Calculated properties

PW91 predicts that NiAs-type MoN (P63/mmc) (+1.5% biaxial strain in the (11-20) plane) has a density of states within about 0.2 eV of the Fermi energy of 0.509 states/eV per atom and a Fermi velocity averaged over the Fermi surface of 6.534 10⁵ m/s.
PBE+D3(BJ) gives InVSe4 (P2/m, No. 10) (strained +3% in shear between [001] and [010]) a density of states within about 0.2 eV of the Fermi energy of 0.549 states/eV per atom, a spin polarization ratio near the Fermi energy of 28.18 %, a largest local spin magnetic moment μ_spin of 0.593 μ_B, a strain energy of 1.705 meV atom⁻¹ and a shear stress component of 0.814 GPa.
DFT (PBEsol) predicts that TiVGe2Si2 (F222) (+2.25% shear strain between [001] and [100]) has a density of states within about 0.2 eV of the Fermi energy of 0.355 states/eV per atom, a strain energy of 2.601 meV atom⁻¹ and a shear stress component of 2.606 GPa.
RPBE gives a two-dimensional structure of Nb5S8 (remark: doubtful) a density of states within about 0.2 eV of the Fermi energy of 0.358 states/eV per atom.
As measured, MnS (Fm-3m) has an ordered moment of 4.54 μB (for Mn, at 4.2 K, by neutron diffraction). r2SCAN meta-GGA predicts that MnS (Fm-3m, No. 225) (remark: not the ground state) has a density of states within about 0.2 eV of the Fermi energy of 0.110 states/eV per atom, a spin polarization ratio near the Fermi energy of 26.86 % and a largest local spin magnetic moment μ_spin of 4.456 μ_B.
RPBE gives ZrTiSiGe (Pm, No. 6) a density of states within about 0.2 eV of the Fermi energy of 0.302 states/eV per atom.
DFT-LDA predicts that Nb2W2Mo (Cm, No. 8) (-3% equibiaxial strain in (001)) has a density of states within about 0.2 eV of the Fermi energy of 0.502 states/eV per atom.
DFT-LDA gives Ti2Nb2VN5 (R3m, No. 160) a density of states within about 0.2 eV of the Fermi energy of 0.475 states/eV per atom.
DFT (PBEsol) gives hexagonal PtPb a density of states within about 0.2 eV of the Fermi energy of 0.487 states/eV per atom, a Fermi velocity averaged over the Fermi surface of 7.936 10⁵ m/s, a direction-averaged Drude plasma frequency of 6.707 eV, an intraband plasma energy for polarisation parallel to the basal plane of 7.293 eV, a c-axis Drude plasma frequency of 5.348 eV and a direction-averaged ρλ of 9.964 10⁻¹⁶ Ω m².
DFT (PBE) predicts that Nb3V3Sn2 (R32) (+0.8% biaxial strain in the (0001) plane) has a density of states within about 0.2 eV of the Fermi energy of 1.292 states/eV per atom.
DFT (PBE) gives CoNiGe2 (Pmn21, No. 31) ((001) in-plane biaxial strain of +2%, no out-of-plane cell relaxation) a density of states within about 0.2 eV of the Fermi energy of 0.443 states/eV per atom, a strain energy of 10.88 meV atom⁻¹ and an avg. in-plane stress (+ = tension) of 6.289 GPa.
PBE+rVV10L predicts that Co3Pd3In2Bi2 (Pmm2, No. 25) has a density of states within about 0.2 eV of the Fermi energy of 0.726 states/eV per atom, a spin polarization ratio near the Fermi energy of -24.63 % and a largest local spin magnetic moment μ_spin of 1.319 μ_B.
PBE+D3(BJ) gives CuAlAsI (R3m) a density of states within about 0.2 eV of the Fermi energy of 0.355 states/eV per atom and a Fermi velocity averaged over the Fermi surface of 7.216 10⁵ m/s.
r2SCAN meta-GGA gives InLiO (P4/mmm, No. 123) ((001) in-plane biaxial strain of -2.25%, no out-of-plane cell relaxation) a density of states within about 0.2 eV of the Fermi energy of 0.114 states/eV per atom, a strain energy of 8.667 meV atom⁻¹ and an avg. in-plane stress (+ = tension) of -4.652 GPa.
MS2 gives PtAgCuAl (F-43m, No. 216) a density of states within about 0.2 eV of the Fermi energy of 0.309 states/eV per atom and a Fermi velocity averaged over the Fermi surface of 10.90 10⁵ m/s.
r²SCAN+rVV10 gives Pb3CGe2 (I-4m2) a density of states within about 0.2 eV of the Fermi energy of 0.262 states/eV per atom.
r2SCAN meta-GGA predicts that HfTa4C5 (R-3m) (+1% biaxial strain in the (0001) plane) has a density of states within about 0.2 eV of the Fermi energy of 0.255 states/eV per atom.
rev-vdW-DF2 gives VMoSe2Te2 (P-6m2, No. 187) a density of states within about 0.2 eV of the Fermi energy of 0.326 states/eV per atom, a spin polarization ratio near the Fermi energy of -19.50 % and a largest local spin magnetic moment μ_spin of 0.810 μ_B.
DFT (PBE) predicts that TaNiSi2 (Pmn21, No. 31) has a density of states within about 0.2 eV of the Fermi energy of 0.525 states/eV per atom.
revPBE gives Ca2CoAg (P4/mmm) (-2% biaxial strain in the (001) plane) (remark: doubtful) a density of states within about 0.2 eV of the Fermi energy of 1.137 states/eV per atom, a spin polarization ratio near the Fermi energy of -68.90 %, a strain energy of 3.034 meV atom⁻¹ and an avg. in-plane stress (+ = tension) of -1.118 GPa.
Experimentally, Ni3Fe (Pm-3m) has an ordered moment of 2.97 μB (Cu3Au type (L1_2), for Fe, 298 K, neutron diffraction and magnetization). PW91 predicts that L12 Ni3Fe (Pm-3m) has a density of states within about 0.2 eV of the Fermi energy of 0.760 states/eV per atom, a spin polarization ratio near the Fermi energy of -59.04 % and a largest local spin magnetic moment μ_spin of 2.869 μ_B.
rSCAN gives Na2Zn (I4/mcm, No. 140) a density of states within about 0.2 eV of the Fermi energy of 0.398 states/eV per atom.
DFT (PBEsol) predicts that TiNbCu4 (Amm2, No. 38) has a density of states within about 0.2 eV of the Fermi energy of 0.636 states/eV per atom.
DFT (PBEsol) gives MnNiAl2 (P4/mmm) a density of states within about 0.2 eV of the Fermi energy of 0.478 states/eV per atom, a Fermi velocity averaged over the Fermi surface of 4.198 10⁵ m/s, a spin polarization ratio near the Fermi energy of -18.52 % and a largest local spin magnetic moment μ_spin of 2.203 μ_B.